AgIn2 (Fm-3m) | LDA | ΔEf: -0.1 eV per atom
HgGaSe (P-6m2) | r2SCAN (remark: doubtful) | calculated band-gap energy: 0.3 eV
Li2RaSiSe4 (I-42m) | HISS (remark: without LO-TO splitting) | highest Γ-point phonon frequency: 435 1/cm
Ba2SnO4 (Pbam) | HSE12 | atomic volume: 17 Å^3/atom [experiment: Ba2SnO4 (I4/mmm): volume 16.17 Å³/atom (diffraction)]
PdNiGe (P4/nmm), -0.75% biaxial strain in the (110) plane | PBEsol (remark: without LO-TO splitting) | highest Γ-point phonon frequency: 308 1/cm
ordered In0.25Ga0.75Sb (P-4m2) | MS2 | atomic volume: 30 Å^3/atom
Ag5BiF8 (C2/m) | LDA (remark: doubtful: it includes the strain energy of another functional's geometry) | ΔEf: -1.3 eV per atom
Zr3AgZn2 (P4mm) | HSE06 | calculated band-gap energy: 0.0 eV
Ru2Ti2CN (Pm) | r2SCAN | electronic DOS in a window of about ±0.2 eV centered on the Fermi energy: 0.624 states/eV per atom | intraband plasma frequency ωp (isotropic average): 2.527 eV | directionally averaged resistivity–mean free path product: 18.27 10⁻¹⁶ Ω m²
B19 MoPt, -2.4% biaxial strain in the (010) plane | SevenNet-l3i5 (machine-learned potential) | lowest zone-center optical phonon frequency (negative if imaginary): 57.37 1/cm
ScCuAl2 (P4/mmm) | r2SCAN | atomic volume: 16 Å^3/atom
CdSiN2 (R-3m), on the lattice of CdCN2 | PBEsol | lowest zone-center optical phonon frequency (negative if imaginary): -97.08 1/cm
Ba2CoAl (R3m) | HSE06 (remark: without LO-TO splitting) | highest Γ-point phonon frequency: 256 1/cm
CdI2-type SiS2 | rev-vdW-DF2 | atomic volume: 18 Å^3/atom [experiment: SiS2 (I-42d): volume 21.34 Å³/atom (diffraction)]
Ba3SrGa4Si4 (P-6m2) | PBEsol | electronic DOS in a window of about ±0.4 eV centered on the Fermi energy: 0.457 states/eV per atom | GH: 42.24 GPa | isotropic Young's modulus in the Voigt–Reuss–Hill (VRH) scheme: 101.0 GPa | stiffness matrix element C11: 126.3 GPa | stiffness matrix element C12: 32.46 GPa | stiffness matrix element C13: 26.13 GPa
SnSe2 (R-3m) | vdW-DF-cx (remark: without LO-TO splitting) | highest Γ-point phonon frequency: 244 1/cm
ordered Rb0.2Cs0.8F (C2/m) | PET-MAD-S 1.6 (machine-learned potential) | atomic volume: 26 Å^3/atom
zincblende BP (F-43m), -2% uniaxial strain along [110] | B1WC | calculated min. direct gap: 4.083 eV [experiment: BP (F-43m): smallest direct gap 4.25 eV (film, photo- and electroreflectance)]
Ga2AlBN4 (P-42m) | PBEsol+D3 | reciprocal of the direction-averaged inverse hole effective mass: 0.602 m0 | GH: 136.5 GPa | isotropic Young's modulus in the Voigt–Reuss–Hill (VRH) scheme: 344.2 GPa | stiffness matrix element C11: 365.2 GPa | stiffness matrix element C12: 174.8 GPa
Al3PSb2 (P3m1) | B1WC | atomic volume: 26 Å^3/atom
Ba2N2F (C2/c) | r2SCAN | lowest zone-center optical phonon frequency (negative if imaginary): 66.41 1/cm
CaCo2O6 (P-31m), +0.75% uniaxial strain along [11-20] | r2SCAN | net magnetic moment μ: 0.4 Bohr magnetons per atom
La6In2NO (Fm-3m), on the lattice of La6Al2NO | r2SCAN-L (remark: doubtful) | electronic DOS in a window of about ±0.2 eV centered on the Fermi energy: 0.499 states/eV per atom
ordered Al0.75Ga0.25O (C2) | r2SCAN+D3(BJ)-ATM | average high-frequency dielectric constant: 4.139 | directionally averaged long-wavelength refractive index: 2.034
Al3GaN3P (Cm) | HSE06 | electron effective mass m*: 0.28 m0
KBiW2O8 (I-4) | r2SCAN | lowest zone-center optical phonon frequency (negative if imaginary): -29.05 1/cm | average high-frequency dielectric constant: 4.338 | directionally averaged long-wavelength refractive index: 2.083 | birefringence (ne − no): -0.060
Be2CdZnSe4 (R3m) | PET-MAD-S 1.6 (machine-learned potential) (remark: without LO-TO splitting) | highest Γ-point phonon frequency: 554 1/cm
SiGe (Amm2), +4.5% shear strain between [100] and [001] | Tersoff (force field) | lowest zone-center optical phonon frequency (negative if imaginary): 122.2 1/cm
La2CuO2 (I4/mmm) | mBEEF | ΔEf: -2.5 eV per atom
BaPbNb2N2O4 (I4mm) | BLYP | average high-frequency dielectric constant: 6.437 | directionally averaged long-wavelength refractive index: 2.537
NaPt2S3 (R-3m) | r2SCAN (remark: without LO-TO splitting) | highest Γ-point phonon frequency: 355 1/cm
YLuNbAsO8 (I-4m2) | HSE06 | calculated band-gap energy: 5.8 eV